DFT results

When tetragonal BaSr$_8$Ca$_4$(100) (I4/m) (film thickness 7.4 Å) is calculated with r2SCAN+SOC, the density of states within about 0.2 eV of the Fermi energy is 1.285 states/eV per atom.
We ran r2SCAN+SOC on MnCo3 (R-3m) (remark: doubtful: the result may owe much to the strain of another method's geometry) and found that its magnetization M is 2.06 Bohr magnetons per atom. Experiment gives Co0.75Mn0.25 (alloy, Fm-3m) a saturation moment per atom of 0.5 μB (magnetisation).